DFT results

LaAl2GaO6 (R3), on the lattice of InAl2GaO6 by GGA-PBEsol -> calculated band gap 4.33 eV
Hg4Sn2S5Te (P3m1), at 2 GPa by MACE-MPA-0 (machine-learned potential) -> atomic volume 23.1 Å³ per atom
Co2CuAl3 (C2/m), -3.6% biaxial strain in the (001) plane, other dimensions held by GGA-PBEsol -> DOS near EF (about ±0.2 eV) 0.609 states/eV per atom, degree of spin polarisation around EF -20.91 %, largest single-site spin moment (m_max) 0.455 μB
alpha-platinum dioxide (P-3m1) by DFT-LDA -> wavenumber of the lowest-lying optical phonon at the Brillouin zone centre (negative if imaginary) 522.8 cm⁻¹
Be2YNbSi2 (P-3m1), -1% biaxial strain in the (0001) plane by MACE-MPA-0 (machine-learned potential) -> atomic volume 14.7 Å³ per atom
lithium formate monohydrate (LiCH3O3), -0.5% biaxial strain in the (001) plane by PBE+D3(BJ) (remark: doubtful) -> lattice constant b 6.365 Å [experiment: LiCH3O3 (Pna21): a = 9.974, b = 6.41, c = 4.833 Å (single crystal, 110 K, high-resolution single-crystal X-ray diffraction, on the paper's own axes)]
NbMnP (Pnma) by GGA-PBE -> lattice parameter a 6.180 Å, lattice constant b 3.588 Å, unit-cell edge length c 7.165 Å [experiment: a = 6.182, b = 3.557, c = 7.219 Å (single crystal, 293 K, single-crystal X-ray diffraction, on the paper's own axes)]
cubic lanthanum dihydride by GGA-PBEsol -> DOS near EF (about ±0.2 eV) 0.314 states/eV per atom, mean magnitude of the group velocity on the Fermi surface 5.124 10⁵ m/s, isotropic shear modulus μ (Hill approximation) 33.30 GPa, Young's modulus (Voigt–Reuss–Hill average) 85.70 GPa, elastic modulus C11 92.88 GPa, elastic modulus C12 54.11 GPa
In2CS (R3m) by PET-MAD-S 1.6 (machine-learned potential) -> isotropic shear modulus μ (Hill approximation) 31.62 GPa, Young's modulus (Voigt–Reuss–Hill average) 82.88 GPa, elastic modulus C11 142.2 GPa, elastic modulus C12 51.74 GPa, elastic modulus C13 36.09 GPa, elastic modulus C33 127.2 GPa
In3Al3N5P (P3m1) by r2SCAN+rVV10 -> atomic volume 14.3 Å³ per atom
SbGaSeTe2 (R3m) by DFT-LDA (remark: doubtful: it includes the strain energy of another functional's geometry) -> heat of formation -0.20 eV atom⁻¹
Ag6CuVF12 (R-3) by PBE+U -> lattice parameter a 9.863 Å, unit-cell edge length c 11.21 Å
Ag2CuAl (I-4m2) by PET-MAD-S 1.6 (machine-learned potential) -> heat of formation -0.01 eV atom⁻¹
WTi2VO8 (Pmmm), on the lattice of WNb2VO8 by GGA-PBE -> DOS near EF (about ±0.4 eV) 0.469 states/eV per atom, degree of spin polarisation around EF 54.35 %
MoCl (R-3m) by PBE+D2 -> DOS near EF (about ±0.2 eV) 1.020 states/eV per atom, mean magnitude of the group velocity on the Fermi surface 2.365 10⁵ m/s
CrZr4NbN6 (P-3m1) by PET-OMat-S (machine-learned potential) -> atomic volume 11.3 Å³ per atom